First-principles data

Task: estimate the DFT-PBE result for AlLa2NiO6 (space group P4/mmm).
Answer: magnetization M 0.02 Bohr magnetons per atom

Task: estimate the DFT-PBEsol result for Pr2CuO4 (space group I4/mmm) (-2% uniaxial strain along [100]).
Answer: magnetization M 0.50 Bohr magnetons per atom

Task: estimate the DFT (LDA) result for L10 FeNi (space group P4/mmm).
Answer: magnetization M 1.54 Bohr magnetons per atom
As measured, FeNi (alloy, Fm-3m) has a saturation moment per atom of 1.64 μB (magnetic induction).

Task: estimate the DFT-r2SCAN result for AgF6VZn (space group P-31c).
Answer: magnetization M 0.22 Bohr magnetons per atom

Task: estimate the DFT-r2SCAN result for Bi2FeO6Ru (space group R3) (+1.2% uniaxial deformation along [0001]).
Answer: magnetization M 0.49 Bohr magnetons per atom

Task: estimate the WC result for Fe3MnPt4 (space group I4/mmm) (remark: not the ground state).
Answer: magnetization M 1.75 Bohr magnetons per atom

Q: What does DFT-PBEsol give for bunsenite (NiO) (remark: not the ground state)?
A: The magnetization M is 0.80 Bohr magnetons per atom.

Q: What does DFT-r2SCAN give for In2Os2O7 (space group Fd-3m) (on the lattice of Bi2Os2O7)?
A: The magnetization M is 0.36 Bohr magnetons per atom.

Q: What does optB88-vdW give for Mg4VN4 (space group P-43m) (-2.4% biaxial strain in the (110) plane)?
A: The magnetization M is 0.11 Bohr magnetons per atom.

Task: estimate the PBE+U result for CoNa5O2S (space group P4/mmm) (-1% (001) biaxial strain).
Answer: magnetization M 0.22 Bohr magnetons per atom

Task: estimate the DFT-PBE result for Ni (space group Fm-3m) (+0.75% (001) biaxial strain).
Answer: magnetization M 0.66 Bohr magnetons per atom
Experiment gives unstrained Ni (Fm-3m) a saturation moment per atom of 0.616 μB (extrapolated to 0 K).

Task: estimate the DFT-PBE result for Mg5CuO6 (space group P2/m).
Answer: magnetization M 0.08 Bohr magnetons per atom

Task: estimate the DFT-r2SCAN result for Pb3V2Ge4O14 (space group P321).
Answer: magnetization M 0.17 Bohr magnetons per atom

Q: What does DFT-PBEsol give for AgFeSi2 (space group Pmn21) (external pressure of 6 GPa)?
A: The magnetization M is 0.25 Bohr magnetons per atom.

Q: What does rVV10 give for Cl6MnPb (space group Pmma)?
A: The magnetization M is 0.48 Bohr magnetons per atom.

Q: What does DFT-PBE give for LaNi3Si2 (space group Imma)?
A: The magnetization M is 0.00 Bohr magnetons per atom.

Task: estimate the rVV10 result for CuFe2Ni2Pt3 (space group Pmmm) (remark: not the ground state).
Answer: magnetization M 1.03 Bohr magnetons per atom

Q: What does DFT-PBEsol give for Cu2ScTi (space group P4/mmm)?
A: The magnetization M is 0.15 Bohr magnetons per atom.

Task: estimate the DFT-PBE result for Cu4CoPtNi2 (space group P4/mmm).
Answer: magnetization M 0.33 Bohr magnetons per atom

Q: What does DFT-PBE give for CoO3Sc (space group P63/mmc) (external pressure of 3 GPa)?
A: The magnetization M is 0.33 Bohr magnetons per atom.

Task: estimate the AM05 result for FeO3P (space group R3m).
Answer: magnetization M 0.00 Bohr magnetons per atom

Q: What does rev-vdW-DF2 give for Cl2Ni (space group Fm-3m)?
A: The magnetization M is 0.67 Bohr magnetons per atom.

Task: estimate the DFT-PBE result for Al3N4Ti (space group Pm).
Answer: magnetization M 0.12 Bohr magnetons per atom

Task: estimate the DFT-r2SCAN result for Cu3F8Li2Mn (space group R-3m).
Answer: magnetization M 0.43 Bohr magnetons per atom

Q: What does DFT-PBE give for AlFe3 (space group P63/mmc) (external pressure of 12 GPa)?
A: The magnetization M is 1.56 Bohr magnetons per atom.
As measured, AlFe3 (Fm-3m) at ambient pressure has a saturation moment per atom of 1.3 μB.

Q: What does rev-vdW-DF2 give for Cl6NiTi (space group R3) (-1.5% (0001) biaxial strain)?
A: The magnetization M is 0.25 Bohr magnetons per atom.

Task: estimate the DFT (LDA) result for PtSSe3V (space group P3m1) (+1.6% (0001) biaxial strain).
Answer: magnetization M 0.20 Bohr magnetons per atom

Task: estimate the PBEsol+U result for a sheet of VS2.
Answer: magnetization M 0.33 Bohr magnetons per atom

Q: What does DFT-PBE give for Cr3MoO8 (space group Cmmm)?
A: The magnetization M is 0.67 Bohr magnetons per atom.

Q: What does DFT-PBE give for LaTiY2O6 (space group P3m1)?
A: The magnetization M is 0.10 Bohr magnetons per atom.

Task: estimate the DFT-PBEsol result for FeLi2O3 (space group Cmc21) (-2% (100) biaxial strain).
Answer: magnetization M 0.00 Bohr magnetons per atom

Q: What does DFT-HSE06 give for a 2D slab of CrPSe4 (in-plane strain: +1.5%, biaxial)?
A: The magnetization M is 0.50 Bohr magnetons per atom.